crystal; space group; case; experimental value; functional; remark; mean atomic volume [Å3/atom]
Ca3OSi; Imma, No. 74; -; Ca3OSi (Pnma): volume 20.98 Å³/atom (diffraction); PET-OMAD-S (machine-learned potential); -; 20.2
wurtz-stannite CdLi2S4Sn; -; -; volume 22.48 Å³/atom (296 K, diffraction); PBEsol; -; 22.3
SnO2; P3221; -; SnO2 (P42/mnm): volume 11.91 Å³/atom (diffraction); PBE; -; 18.3
beta-Ge3N4; P63/m; +2.25% uniaxial strain along [1-100]; -; LDA; -; 12.6
ordered Sn0.375Ge0.375Si0.25; P3m1, No. 156; -; -; PET-MAD-S 1.6 (machine-learned potential); -; 26.6
h-BN; -; +1.2% uniaxial deformation along [1-100]; unstrained BN (P63/mmc): volume 9.04 Å³/atom (diffraction); r2SCAN+rVV10; -; 8.9
AgCrO2; C2/m, No. 12; -; AgCrO2 (R-3m): volume 11.90 Å³/atom (diffraction); PBE; -; 12.1
CoNi3Si4; Pm, No. 6; +3% uniaxial deformation along [010]; -; GFN1-xTB (tight binding); doubtful: it relaxed to a cell whose proportions differ from the given one's by over 8%; 13.4
body-centered cubic V; -; -; volume 13.78 Å³/atom (diffraction); MS2; -; 13.3
B2 AuZn; Pm-3m; at 5 GPa; AuZn (Pm-3m) at ambient pressure: volume 15.48 Å³/atom (diffraction); r2SCAN; -; 15.2
AlAuO2; R3m, No. 160; pressure: 4.5 GPa; -; PBE+D3(BJ); -; 10.8
CuAu-I ordered In0.5Ga0.5As; P-4m2, No. 115; -; -; MACE-MPA-0 (machine-learned potential); -; 26.8
Li4O10Si2TiZr; P4mm, No. 99; (001) in-plane biaxial strain of -1.2%; -; PET-OMat-S (machine-learned potential); -; 10.8
MoSiV; F-43m, No. 216; -; -; MACE-MPA-0 (machine-learned potential); -; 16.4
In2Ga2SeTe3; Fmm2; -0.75% biaxial strain in the (001) plane; -; PBE; -; 30.3
calcite-type BGaO3; R-3c, No. 167; (10-10) in-plane biaxial strain of +1%; unstrained BGaO3 (R-3c): volume 8.53 Å³/atom (100 K, diffraction); r2SCAN; -; 8.7